Computed values

- ordered Hf0.5Zr0.5SSe, two-dimensional structure, isotropic in-plane strain of +1%: PET-OMat-S+D3(BJ) (machine-learned potential) (remark: without LO-TO splitting) top zone-centre optical mode 301 cm-1
- AuTh (Cmcm): DFT (PBEsol) average volume per atom 25 A^3/atom
- Hf3MoSi4 (Pm): DFT (PBEsol) electronic density of states near the Fermi level (within about 0.2 eV) 0.515 states/eV per atom, degree of spin polarisation around EF 8.55 %, maximum spin magnetic moment on a single atom 0.317 μB
- DyO6PbSbSr (F-43m): DFT (PBE) calculated density 7.518 g/cc, average distance from each atom to its closest neighbor 2.215 angstrom, lattice constant a 8.417 angstrom, average of the 12 shortest interatomic distances from the Pb site 2.978 angstrom
- w-InN: DFT (PBEsol) VRH shear modulus G 54.00 GPa, Hill-averaged Young's modulus 142.9 GPa, c11 214.2 GPa, c12 106.2 GPa, c13 87.88 GPa, c33 222.5 GPa [experiment: C12 = 104 GPa (298 K); InN (P63mc): C11 = 225 GPa (film, grazing-incidence inelastic x-ray scattering), C13 = 108 GPa (film, grazing-incidence inelastic x-ray scattering), C33 = 265 GPa (film, grazing-incidence inelastic x-ray scattering)]
- BiSbSeTe2 (R3m), ε_biax = -0.75% in the (0001) plane: PBE+D3(BJ) strain energy 0.894 meV/atom, half-trace of the in-plane stress tensor (compression negative) -0.594 GPa
- ordered Sn0.125Ge0.875S (Cm), constrained to the SnGe7Se8 lattice: r2SCAN+rVV10 calculated minimum direct energy gap 1.784 eV
- SrHfO3 (Cmcm), -1% uniaxial strain along [100]: DFT (PBE) (remark: doubtful) harmonic average of the effective mass of holes over crystal directions 1.832 m_0
- Co3MnPbSn3 (R3): DFT (LDA) (remark: doubtful: it includes the strain energy of another functional's geometry) formation enthalpy 0.3 eV/atom
- 1T-HfS2, biaxially strained by -3% in the (0001) plane, cell otherwise fixed: PET-MAD-S 1.6+D3(BJ) (machine-learned potential) lowest q = 0 optical phonon frequency ν_opt (minus sign if imaginary) 173.5 cm-1
- ordered CdS0.5Se0.5 (P4/mmm): PBEsol0 calculated band-gap energy 0.0 eV
- AsMg3P (Pmm2): DFT (PBEsol) lattice constant a 4.231 angstrom, lattice constant b 4.334 angstrom, c lattice constant 6.199 angstrom, calculated density 2.612 g/cc, average distance from each atom to its closest neighbor 2.608 angstrom, minimum first-shell distance around P 2.583 angstrom
- BNi (P6_3/mmc), ε_biax = +3% in the (0001) plane: RPBE electronic density of states near the Fermi level (within about 0.2 eV) 0.583 states/eV per atom, average Fermi velocity 3.553 10⁵ m/s, strain energy 12.03 meV/atom, half-trace of the in-plane stress tensor (compression negative) 7.734 GPa
- MgN2PbZn (P2/c): DFT (PBE) calculated density 7.396 g/cc, average distance from each atom to its closest neighbor 2.238 angstrom, lattice constant a 6.589 angstrom, lattice constant b 7.151 angstrom, c lattice constant 6.193 angstrom, conventional-cell β 90.13 degrees
- NbO5Ta (P2_1/m), 16 GPa: hybrid DFT (HSE06) calculated minimum direct energy gap 4.136 eV
- ordered Ge0.25Si0.75O2 (C2/m), under uniaxial strain of -1% in the [001] direction: rigid-ion Morse (force field) strain energy 0.997 meV/atom, uniaxial stress (tension positive) -3.686 GPa
- AuPtAl4 (Cccm): PET-OMat-S (machine-learned potential) formation enthalpy -0.5 eV/atom
- KNO3 (R3m): DFT (PBE) lowest q = 0 optical phonon frequency ν_opt (minus sign if imaginary) 68.95 cm-1, mean high-frequency relative permittivity 2.133, mean long-wavelength refractive index 1.460, double refraction (ne − no) -0.202 [experiment: KNO3 (Pnma): refractive index = 1.335 (at 589 nm, lower of two listed indices); KNO3 (niter, Pnma): size of the birefringence = 0.172 (single crystal, at 589 nm)]
- wurtzite MgO (P6_3mc), [1-100]–[11-20] shear strain: +1.12%: PET-OMAD-S (machine-learned potential) strain energy 0.198 meV/atom, shearing stress (τ) 0.480 GPa
- ordered TaMoSe0.5Te3.5 (Pm): r2SCAN+SOC electronic density of states near the Fermi level (within about 0.4 eV) 0.418 states/eV per atom
- HfN3RuTi (P3m1): DFT (PBE) calculated density 9.823 g/cc, average distance from each atom to its closest neighbor 2.163 angstrom, lattice constant a 3.206 angstrom, c lattice constant 7.018 angstrom, average of the 6 shortest interatomic distances from the Ru site 2.138 angstrom
- O10Ta3V (Pm), ε_biax = +2% in the (001) plane: GLLB-SC calculated minimum direct energy gap 2.861 eV
- GeInSbSe4, two-dimensional structure: HSE06@PBE EA 4.7 eV
- TiPtSi (Pnma): DFT (PBEsol) VRH shear modulus G 105.4 GPa, Hill-averaged Young's modulus 270.0 GPa